Simulation summary

With hybrid DFT (HSE06), we obtain for AgFeO2 in I-42d, No. 122 (remark: without LO-TO splitting) a highest optical phonon frequency at Γ of 723 1/cm. In the lab, AgFeO2 (3R delafossite, R-3m) shows a highest zone-centre phonon of 645 cm⁻¹ (single crystal, 300 K, Raman spectroscopy). Calculations on ZrAuZn2 in F-43m with DFT (PBEsol) yield a lowest ω_opt(Γ) (< 0 if imaginary) of 116.7 1/cm, an electron-phonon coupling strength λ of 0.695 and a 300 K electron mean free path of 3.724 nm. With rVV10, we obtain for Al4Te2SeS in R3m, No. 160 a me* of 0.42 mₑ. With DFT (r2SCAN), we obtain for NbPd2Al in P4/mmm, No. 123 (at 8 GPa) a density of states N(E) averaged over approximately EF ± 0.2 eV of 0.543 states/eV per atom and a mean magnitude of the group velocity on the Fermi surface of 5.037 10⁵ m/s. With hybrid DFT (HSE06), we obtain for NbCoPb in F-43m a calculated bandgap energy of 1.34 eV. Calculations on Rb3K3Te2SSe3 in R3, No. 146 with DFT (LDA) yield a me* of 0.27 mₑ. Calculations on InGa3Al4P8 in R3m, No. 160 with DFT (LDA) yield a me* of 0.36 mₑ. Calculations on PbSn4Se5 in R-3m, No. 166 with MACE-MPA-0 (machine-learned potential) yield a C44 of 33.58 GPa, a polycrystalline Poisson's ratio ν (Hill average) of 0.311, a polycrystalline longitudinal elastic wave velocity vl of 3.400 km s⁻¹, a shear sound speed (polycrystalline) of 1.780 km s⁻¹ and an elastic-constant Debye temperature TD of 194.9 K. Calculations on Sr4PbTe5 in I4/m, No. 87 with DFT (PBEsol) yield a maximum phonon frequency at Γ (simulation cell) of 130.5 1/cm and a harmonic mean of the directional hole effective masses of 0.864 mₑ. With DFT (PBEsol), we obtain for SrBi2In2O7 in R32, No. 155 an average volume per atom of 19.2 Å3/atom. Calculations on CaTaNbO6 in Cm, No. 8 with hybrid DFT (HSE06) yield a calculated minimum direct band gap of 5.420 eV. Calculations on NbO in Pm-3m, No. 221 (-1% uniaxial strain along [111]) with DFT (PBEsol) yield a ρ(300 K) of 14.5 μΩ cm. Experimentally, unstrained NbO (Pm-3m) has a resistivity of 21 μΩ cm (295 K). Calculations on 3R-CuAlO2 with PET-OMat-S (machine-learned potential) yield an average volume per atom of 10.2 Å3/atom. In the lab, it shows a volume of 10.04 Å³/atom (diffraction). With vdW-DF2, we obtain for ZrPt2S2Se4 in P3m1, No. 156 a calculated bandgap energy of 0.22 eV. Calculations on AgCuGa2O4 in P-6m2, No. 187 with PET-OMat-S (machine-learned potential) yield a lowest ω_opt(Γ) (< 0 if imaginary) of 40.96 1/cm. Calculations on Fr3CsPt2H4 in Amm2 (+3% biaxial strain in the (100) plane) with hybrid DFT (HSE06) yield a calculated minimum direct band gap of 2.033 eV. Calculations on BaTiWO6 in P312, No. 149 with hybrid DFT (HSE06) yield a calculated bandgap energy of 4.59 eV. Calculations on BaMgGeSe4 in P4/nbm, No. 125 with DFT (PBEsol) yield a static dielectric constant ε0 of 8.2. Calculations on NaCrTiS4 in Cm, No. 8 (at 10 GPa) with DFT (LDA) yield a magnetization M of 0.43 Bohr magnetons per atom. With DFT (PBEsol), we obtain for Pd5SbGe in P4/mmm, No. 123 an E_form of -0.48 eV per atom. Calculations on Cu3Al in I4/mmm, No. 139 (on the lattice of Co3Al) with MACE-MPA-0 (machine-learned potential) (remark: without LO-TO splitting) yield a highest optical phonon frequency at Γ of 337 1/cm. With hybrid DFT (HSE06), we obtain for Cd3ZnSe3Te in Cm, No. 8 (at 3 GPa) a calculated bandgap energy of 1.46 eV. With DFT (r2SCAN), we obtain for Cd3ZnSe4 in P-4m2 a harmonic mean of the directional hole effective masses of 0.247 mₑ. With v2-sregTM, we obtain for NiMoO3 in R-3, No. 148 (+2% biaxial strain in the (0001) plane) a density of states N(E) averaged over approximately EF ± 0.2 eV of 0.371 states/eV per atom, a spin polarization ratio near the Fermi energy of 55.69 % and a max. atomic spin moment ms of 1.385 μB. With DFT (PBEsol), we obtain for Al5P3Se3 in Pmm2, No. 25 an average volume per atom of 22.2 Å3/atom. Calculations on Cd4SSe3 in Pmn2_1, No. 31 with PET-OMAD-S (machine-learned potential) yield a lowest ω_opt(Γ) (< 0 if imaginary) of 31.58 1/cm. With DFT (PBEsol), we obtain for Li2HgGeS2Se2 in C2, No. 5 an average volume per atom of 22.4 Å3/atom. With DFT (PBEsol), we obtain for Er2BiTe in R-3m, No. 166 (on the lattice of Y2BiTe) a mean nearest-neighbor separation of 3.076 angstrom and an average nearest-neighbor distance at the 6-coordinate Er site of 3.081 angstrom. With DFT (r2SCAN), we obtain for LiTiPdGa in F-43m, No. 216 a me* of 2.39 mₑ. With DFT (PBEsol), we obtain for Y6WO12 in R-3, No. 148 (-1.5% biaxial strain in the (11-20) plane) a lowest ω_opt(Γ) (< 0 if imaginary) of 108.3 1/cm, a mean high-frequency relative permittivity of 4.642 and an orientationally averaged refractive index in the long-wavelength limit of 2.155. Calculations on Ba2Sr3CaO6 in C2/m, No. 12 with DFT (PBEsol) yield an E_form of -2.73 eV per atom. With HSE06+BSE, we obtain for LiNbO3 in P-1, No. 2 a binding energy E_bind of the lowest momentum-direct exciton of 1.087 eV, an excitation energy of the lowest-lying bright excitonic state of 4.141 eV and a RI at 589 nm (incl. excitons) of 2.174. Measurements on LiNbO3 (R3c) find a refractive index of 2.21 (at 1550 nm).